Calculated properties

With SCAN+rVV10, we obtain for alpha-Pt2Si a calculated band gap Eg of 0.00 eV. Calculations on tetragonal Co6IrNb (space group P4/mmm, No. 123) with DFT (PBEsol) yield a calculated band gap Eg of 0.00 eV. Calculations on Cs2Hg2Br2I3Cl (space group Pm) (-1.6% uniaxial strain along [001]) with DFT (r2SCAN) yield a calculated band gap Eg of 2.49 eV. With rMGGAC, we obtain for hexagonal TeZn (space group P6_3mc, No. 186) ([11-20] axis strained uniaxially by -2%) a calculated band gap Eg of 2.58 eV. Measurements on TeZn (P63mc) find a band gap of 2.3 eV (nanostructure, micro-photoluminescence of single nanowires at room temperature). Calculations on rhombohedral HgS2SeZn2 (space group R3m, No. 160) with hybrid DFT (HSE06) yield a calculated band gap Eg of 1.04 eV. With DFT (PBEsol), we obtain for monoclinic FeHf2Si2 (space group C2/m, No. 12) a calculated band gap Eg of 0.00 eV. Calculations on monoclinic Cs6Hg4KP4Rb (space group Cm, No. 8) with DFT (LDA) yield a calculated band gap Eg of 0.47 eV. Calculations on 1T-S2V (space group P-3m1, No. 164) (at a pressure of 1.5 GPa) with PBEsol+DMFT yield a calculated band gap Eg of 0.00 eV. With SCAN, we obtain for orthorhombic LaLuMgO4 (space group Aem2, No. 39) (at a pressure of 4 GPa) a calculated band gap Eg of 4.39 eV. With DFT (PBEsol), we obtain for tetragonal La2O2PdSb2Zn (space group P-4m2, No. 115) (at the lattice parameters of La2PdZnAs2O2) a calculated band gap Eg of 0.00 eV. With PBEsol0, we obtain for trigonal CdHg2MgS4 (space group P3m1, No. 156) a calculated band gap Eg of 1.65 eV. Calculations on tetragonal Hg4SSe2Te (space group I-42m, No. 121) with DFT (PBEsol) yield a calculated band gap Eg of 0.00 eV. With DD-RSH-CAM, we obtain for orthorhombic GeLi8O8Sn (space group Amm2, No. 38) a calculated band gap Eg of 7.13 eV. With WC, we obtain for TiNb4 (space group I4/m) (at 6 GPa) a calculated band gap Eg of 0.00 eV. Calculations on tetragonal MnNa2Se4Sn (space group I-4, No. 82) with DFT (r2SCAN) yield a calculated band gap Eg of 1.46 eV. With hybrid DFT (HSE06), we obtain for tetragonal Cu4SbSn (space group P4mm, No. 99) a calculated band gap Eg of 0.00 eV. With LC-ωPBE, we obtain for rhombohedral Ge3N8Si3 (space group R3, No. 146) ([0001] axis strained uniaxially by +1.5%) a calculated band gap Eg of 10.43 eV. With HSEsol+SOC, we obtain for Nb2TiWC4 (space group P3m1) a calculated band gap Eg of 0.00 eV. With GW (G0W0 from PBEsol), we obtain for orthorhombic F2SnSr3 (space group Cmcm, No. 63) (at a pressure of 1 GPa) a calculated band gap Eg of 1.52 eV. Calculations on triclinic C20H10N2 (space group P-1, No. 2) (at a pressure of 1.5 GPa) with PBEsol+D3 yield a calculated band gap Eg of 0.56 eV. Calculations on monoclinic S2SeTeZn4 (space group Pm, No. 6) (biaxial ε∥ = -2.4%, (001) plane) with hybrid DFT (HSE06) yield a calculated band gap Eg of 1.57 eV. With r2SCAN-L, we obtain for ZrTa2SiC4 (space group P3m1) a calculated band gap Eg of 0.00 eV. Calculations on monoclinic FeS2Se2W (space group C2/m, No. 12) with HLE17 yield a calculated band gap Eg of 0.00 eV. Calculations on monoclinic Ag3Ga2LaO6 (space group C2/m, No. 12) ([100] axis strained uniaxially by +2%) with DFT (PBEsol) yield a calculated band gap Eg of 1.03 eV. Calculations on Ni3Co2 (space group C2/c) with hybrid DFT (HSE06) yield a calculated band gap Eg of 0.00 eV. With rev-vdW-DF2, we obtain for trigonal S5Te3V3Zr (space group P3m1, No. 156) a calculated band gap Eg of 0.00 eV. Calculations on rhombohedral CS14 (space group R-3m, No. 166) (at a pressure of 2 GPa) with GW (G0W0 from PBE) yield a calculated band gap Eg of 3.72 eV. Calculations on MnFe5Pd2 (space group Pmmm) (-2% biaxial strain in the (001) plane) with DFT (r2SCAN) yield a calculated band gap Eg of 0.00 eV. Calculations on orthorhombic GaLiSe4Sn (space group Aem2, No. 39) with hybrid DFT (HSE06) yield a calculated band gap Eg of 1.87 eV. With DFT (PBEsol), we obtain for Zr3VTa6Si8 (space group P1) a calculated band gap Eg of 0.00 eV. With hybrid DFT (HSE06), we obtain for hexagonal CdSeSnTe (space group P6_3mc, No. 186) a calculated band gap Eg of 0.79 eV. Calculations on tetragonal AgIn2PSe2 (space group I-4m2, No. 119) with hybrid DFT (HSE06) yield a calculated band gap Eg of 0.85 eV.